DFT results

germanium dioxide in P-31m by DFT-HSE06 => calculated energy gap 3.13 eV; vs measured: GeO2 (rutile, P42/mnm): band gap = 4.68 eV (10 K, optical absorption)
BaLa2ZnS5 in I4/mcm by DFT-HSE06 => calculated energy gap 2.30 eV
Zn4CsP3 in P4/mmm by an optimally tuned hybrid with spin-orbit coupling => calculated energy gap 0.93 eV
Ba2B2O5 in P21/c by DFT-HSE06 => calculated energy gap 5.74 eV